Computed values

In the lab, bulk V (Im-3m) shows a band gap of 0 eV (a metal, no gap). At the HSE level, the (111) surface of V in Im-3m (16.2 Å film) shows a calculated VBM–CBM gap of 0.0 eV.
At the rev-vdW-DF2 level, a substitutional Ta impurity at the Hf site in trigonal TiZrHfTe<sub>6</sub> in No. 156 (1 in 4) (remark: doubtful: it includes the strain energy of another functional's geometry) shows a ΔE<sub>sub</sub> of 1.8 eV.
According to r²SCAN, a substitutional Se impurity at the S site in rhombohedral CeCsS<sub>2</sub> in No. 166 (1 in 14) has a calculated largest eigenvalue gap in the neighborhood of the Fermi level of 2.091 eV and a calculated E<sub>LUMO</sub> − E<sub>HOMO</sub> of 0.390 eV.
According to GGA-PBEsol, a substitutional Si impurity at the Al site (site 4 of 4) in tetragonal Al<sub>3</sub>P<sub>2</sub>As in No. 115 (1 in 24) has a ΔE<sub>sub</sub> of 1.5 eV.
At the PET-MAD-S 1.6 (machine-learned potential) level, a neutral Ti vacancy (6-fold site) in tetragonal PtTi<sub>10</sub>Sb<sub>5</sub> in No. 97 (32-atom cell, from the pure elements) shows a ΔE<sub>f</sub> of 1.7 eV.
According to LAK, Al3GaGe2O10 in Pnn2 (remark: doubtful: it includes the strain energy of another functional's geometry) has an energy relative to the composition-weighted average of Ga<sub>2</sub>GeO<sub>5</sub> and Al<sub>2</sub>GeO<sub>5</sub> in their Pnnm forms of 0.443 meV atom⁻¹.
At the HSE level, a substitutional Se impurity at the Cl site (site 2 of 3) in triclinic InLa<sub>4</sub>Cl<sub>5</sub> in No. 2 (1 in 20) shows an electronic DOS in a window of about ±0.4 eV centered on the Fermi energy of 0.311 states/eV per atom.
At the HSE level, MgLa2Pt2Al3 in Cm (remark: doubtful: it includes the strain energy of another functional's geometry) shows a formation enthalpy of -1.0 eV/atom.
At the r²SCAN level, a substitutional As impurity at the S site in monoclinic CuBSSe in No. 9 (1 in 10) shows an a of 7.291 Å, a b-axis lattice constant of 7.296 Å, a c of 5.881 Å, a ⟨d⟩ from the doped site to its 2 NNs of 2.048 Å and a relative change in volume per atom of 0.909 %.
According to DFT-LDA, hexagonal Sn<sub>2</sub>Ti<sub>3</sub>Zr<sub>3</sub>Si in No. 189 has an electronic DOS in a window of about ±0.4 eV centered on the Fermi energy of 0.678 states/eV per atom.
According to MACE-MPA-0 (machine-learned potential), MnIr4 in I4/m (remark: not the ground state) has a second-order elastic constant C<sub>44</sub> of 213.8 GPa, a VRH Poisson's ratio of 0.265, a polycrystalline longitudinal elastic wave velocity v<sub>l</sub> of 5.405 km s⁻¹, a speed of sound (shear waves, polycrystal) of 3.056 km s⁻¹ and a Θ<sub>D</sub> (elastic) of 419.3 K.
Experiment gives Sr2MgSi2O7 (P-421m) an optical gap of 7.0 eV (roughly, between 10 K and room temperature, from the excitation spectra of Eu²⁺). At the HSE level, Sr-åkermanite (strontium magnesium disilicate) shows a calculated VBM–CBM gap of 6.3 eV.
At the GGA-PBEsol level, rhombohedral Ga<sub>2</sub>NiBa in No. 166 shows an atomic volume of 22 A^3/atom.
At the r²SCAN level, tetragonal SnCoLaN in No. 129 shows an electronic DOS in a window of about ±0.4 eV centered on the Fermi energy of 0.446 states/eV per atom, a degree of spin polarisation around E<sub>F</sub> of -27.75 % and a maximum spin magnetic moment on a single atom of 1.373 μ_B.
At the BLYP level, AlB2-type tantalum diboride (11-20) (4.6 Å film) shows an electronic DOS in a window of about ±0.2 eV centered on the Fermi energy of 0.370 states/eV per atom.
According to OFR2, a neutral He interstitial in Ca5Ge3 in I4/mcm (32-atom cell) (remark: doubtful: the average over energy may be far from the value at the Fermi level itself, and can even change the other way) has an electronic DOS in a window of about ±0.4 eV centered on the Fermi energy of 0.454 states/eV per atom.
According to HSE, CoSeBr in C2/m has a calculated VBM–CBM gap of 1.8 eV.
At the r²SCAN level, monoclinic Al<sub>2</sub>B<sub>4</sub>N<sub>5</sub>As in No. 8 shows an a of 15.01 Å, a b-axis lattice constant of 2.881 Å and a c of 5.013 Å.
According to DFT-LDA, Ti6RuSi11 in P1 (far pair) has an electronic DOS in a window of about ±0.4 eV centered on the Fermi energy of 0.510 states/eV per atom.
According to TM, a neutral In vacancy (next to 6 In, 1 Ni and 7 Rh) in monoclinic In<sub>6</sub>NiRh<sub>5</sub> in No. 10 (24-atom cell) has an electronic DOS in a window of about ±0.4 eV centered on the Fermi energy of 0.414 states/eV per atom.
According to r²SCAN, trigonal Ga<sub>3</sub>In<sub>4</sub>BSb<sub>8</sub> in No. 156 has a density of 5.630 g/cm^3, a mean nearest-neighbor separation of 2.598 Å, an a of 8.787 Å, a c of 7.294 Å, a mean B–neighbor distance (4 nearest neighbors) of 2.397 Å and a mean Ga–neighbor distance (4 nearest neighbors) of 2.719 Å.
At the r²SCAN level, orthorhombic In<sub>2</sub>CuLa (001) in No. 63 (10.9 Å film) shows a surface energy γ of 1.0 J/m2.
According to HSEsol, triclinic HgSnS<sub>2</sub> (001) in No. 2 (9.2 Å film) has an E<sub>vac</sub> − E<sub>CBM</sub> of 5.8 eV.
At the r²SCAN level, monoclinic TiBaS<sub>4</sub> (001) in No. 15 (11.1 Å film) shows a surface energy γ of 0.3 J/m2.